tetragonal LiIn₅S₄Se₄ (space group P-42m), +2% uniaxial strain along [110], other dimensions held
functional: DFT (PBEsol)
computed band gap: 1.00 eV

D022 NbAl₃, -1% biaxial strain in the (110) plane
functional: revTPSS
density of states within about 0.2 eV of the Fermi level: 0.158 states/eV per atom
mean Fermi velocity: 2.918 10⁵ m/s
energy relative to the unstrained cell: 3.637 meV/atom
mean in-plane stress, positive in tension: -3.652 GPa

tetragonal ZrSiO₄ (space group I4₁/amd)
functional: DFT (LDA)
formation energy: -3.56 eV per atom
lab value: formation enthalpy -2024 kJ/mol (298 K, NIST-JANAF thermochemical tables)

tetragonal Ba₅Sn (space group P4/mmm)
functional: DFT (r2SCAN)
elastic constant C33: 12.63 GPa
elastic constant C44: 7.23 GPa
Poisson's ratio (Hill average): 0.328
longitudinal speed of sound in a polycrystal: 2.076 km/s
transverse speed of sound in a polycrystal: 1.051 km/s
elastic Debye temperature: 91.14 K

tetragonal La₂PtGa₁₀ (space group I4/mmm)
functional: SOGGA
formation energy: -0.60 eV per atom

monoclinic C₄H₈N₂O₄ (space group C2/m), at 2 GPa
functional: DFT (LDA)
volume: 8.1 Å³ per atom
lab value: C4H8N2O4 (C2/m) at ambient pressure: volume 9.35 Å³/atom (diffraction)

trigonal PdAu₃In₆ (space group P3m1)
functional: r2SCAN-L
density of states within about 0.2 eV of the Fermi level: 0.375 states/eV per atom

hexagonal GaS (space group P6₃/mmc), started as NiAs type
functional: RPA@r2SCAN
remark: doubtful: it includes the strain energy of another functional's geometry
formation energy: -0.45 eV per atom
lab value: GaS (hexagonal, P63/mmc): formation enthalpy -209.2 kJ/mol (298 K)

hexagonal Sr₂Ag₂PSb (space group P-6m2), at 1.5 GPa
functional: DFT (PBEsol)
volume: 24.4 Å³ per atom

tetragonal VRuCoCd (space group P4mm)
functional: DFT (r2SCAN)
bulk modulus: 181 GPa

trigonal NbWSi₃C₅ (space group P3m1)
functional: DFT (r2SCAN)
volume: 11.6 Å³ per atom

trigonal Rh₃Zn₂Sb (space group P-3m1)
functional: DFT (r2SCAN)
density of states within about 0.2 eV of the Fermi level: 0.531 states/eV per atom